{"compound": "HfNi6Ge3Si3", "space_group": "#187", "method": "PBEsol", "density of states within about 0.4 eV of the Fermi level [states/eV per atom]": 0.552}
{"compound": "rock-salt potassium bromide", "space_group": "#225", "system": "at 2 GPa", "method": "GW (G0W0 from LDA)", "calculated smallest direct gap [eV]": 7.177, "lab value": "KBr (Fm-3m) at ambient pressure: band gap 7.6 eV"}
{"compound": "TiNbN2", "space_group": "P4/mmm", "method": "PBEsol", "volume [Å³ per atom]": 9.9}
{"compound": "sodium chromite (NaCrO2)", "space_group": "#12", "system": "+3% biaxial strain in the (001) plane", "method": "mBJ", "net moment [μB per atom]": 0.00}
{"compound": "SiGe", "space_group": "Pmma", "system": "-3% biaxial strain in the (010) plane, other dimensions held", "method": "rSCAN", "calculated smallest direct gap [eV]": 0.511}
{"compound": "Sn3S4Se2", "system": "free-standing 2D crystal, +0.5% biaxial strain in its plane", "method": "PBE", "remark": "doubtful", "mean electron mass [electron masses]": 0.35}
{"compound": "silver ferrite (AgFeO2)", "space_group": "#63", "method": "PBE+U", "largest spin moment on one atom [μB]": 4.237}
{"compound": "InGa2YN4", "space_group": "P3m1", "method": "GW (G0W0 from PBE)", "calculated band gap [eV]": 1.48}
{"compound": "MoGeSi", "space_group": "#63", "method": "PBE", "volume [Å³ per atom]": 14.5}
{"compound": "NaBeSb", "space_group": "#194", "system": "-2.4% biaxial strain in the (0001) plane", "method": "SevenNet-0+D3(BJ) (machine-learned potential)", "energy relative to the unstrained cell [meV/atom]": 11.43, "mean in-plane stress, positive in tension [GPa]": -3.571}
{"compound": "hexagonal diamond silicon", "space_group": "#194", "system": "-0.75% biaxial strain in the (0001) plane", "method": "MACE-MPA-0 (machine-learned potential)", "remark": "without LO-TO splitting", "top optical phonon [cm⁻¹]": 429, "lab value": "unstrained Si (4-layer polytype, P63/mmc): highest zone-centre phonon 516 cm⁻¹ (powder, Raman at room temperature)"}
{"compound": "TiMoNb2Co8", "space_group": "#156", "method": "SevenNet-0 (machine-learned potential)", "shear modulus (Hill average) [GPa]": 48.47, "Young's modulus (Hill average) [GPa]": 135.1, "elastic constant C11 [GPa]": 292.6, "elastic constant C12 [GPa]": 174.3, "elastic constant C13 [GPa]": 167.1, "elastic constant C33 [GPa]": 291.4}
{"compound": "PdPtGe", "space_group": "#38", "method": "PBEsol", "volume [Å³ per atom]": 15.0}
{"compound": "NaSrCoF6", "space_group": "#1", "method": "PBE+U", "lattice constant a [Å]": 5.538, "lattice constant b [Å]": 5.569, "lattice constant c [Å]": 10.23}
{"compound": "TaMoP2Cl2", "space_group": "#187", "system": "at 2 GPa", "method": "PBE+D3(BJ)", "volume [Å³ per atom]": 16.8}
{"compound": "PbMg3S2Se2", "space_group": "#65", "method": "PBEsol", "static permittivity": 61.5}
{"compound": "CuAu-ordered Ga2SbAs", "system": "+0.8% biaxial strain in the (110) plane", "method": "MACE-MPA-0 (machine-learned potential)", "energy relative to the unstrained cell [meV/atom]": 0.750, "mean in-plane stress, positive in tension [GPa]": 0.553}
{"compound": "SmYCo10", "space_group": "Pmmm", "method": "PBE", "lattice constant a [Å]": 3.936, "lattice constant b [Å]": 4.951, "lattice constant c [Å]": 8.574}
{"compound": "Al3As2Sb", "space_group": "#119", "method": "PBEsol", "remark": "doubtful", "static permittivity": 12.5}
{"compound": "MnCr2CoB2", "space_group": "#8", "method": "PBE", "density of states within about 0.2 eV of the Fermi level [states/eV per atom]": 0.638}
{"compound": "Cu3NbTe2S2", "space_group": "#35", "system": "on the lattice of Cu3NbSe2S2", "method": "rSCAN", "hole mass (harmonic mean over directions) [m_e]": 0.409}
{"compound": "trigonal potassium hexafluorogermanate", "system": "-0.75% uniaxial strain along [0001]", "method": "LDA", "volume [Å³ per atom]": 12.8, "lab value": "unstrained K2GeF6 (P-3m1): volume 14.13 Å³/atom (diffraction)"}
{"compound": "Pb2SnNb3O9", "space_group": "#164", "system": "+1.6% biaxial strain in the (0001) plane", "method": "PBE", "density of states within about 0.4 eV of the Fermi level [states/eV per atom]": 0.366, "energy relative to the unstrained cell [meV/atom]": 1.850, "mean in-plane stress, positive in tension [GPa]": 1.902}
{"compound": "Na6MnP4", "space_group": "#186", "method": "PBE", "net moment [μB per atom]": 0.09}
{"compound": "IrNi2Au", "space_group": "Pmmm", "system": "at 3 GPa", "method": "MS2", "calculated band gap [eV]": 0.00}
{"compound": "AgHgAsTe3", "space_group": "#9", "method": "r2SCAN", "mean distance from the Te site to its first shell of neighbours [Å]": 2.819}
{"compound": "V2GeO4F2", "space_group": "#62", "system": "+1% biaxial strain in the (100) plane", "method": "PET-OMat-S (machine-learned potential)", "energy relative to the unstrained cell [meV/atom]": 1.117, "mean in-plane stress, positive in tension [GPa]": 1.463}
{"compound": "Zn3SeTe2", "space_group": "P3m1", "method": "MS2", "calculated band gap [eV]": 0.95}
{"compound": "gallium nitride (GaN)", "system": "+1% biaxial strain in the (0001) plane", "method": "LDA", "hole mass (harmonic mean over directions) [m_e]": 0.408, "energy relative to the unstrained cell [meV/atom]": 3.009, "mean in-plane stress, positive in tension [GPa]": 4.209, "lab value": "unstrained GaN (P63mc): hole mass 0.6 m_e (300 K)"}
{"compound": "Mg2Lu", "space_group": "#194", "method": "TPSS", "remark": "doubtful: it includes the strain energy of another functional's geometry", "energy of formation [eV per atom]": -0.04}
{"compound": "ZrTi3Si3Ge", "space_group": "Pm", "method": "PET-OMAD-S (machine-learned potential)", "bulk modulus [GPa]": 138}
{"compound": "Mg3ZnO4", "space_group": "R-3m", "system": "+1% uniaxial strain along [11-20]", "method": "r2SCAN", "volume [Å³ per atom]": 9.5}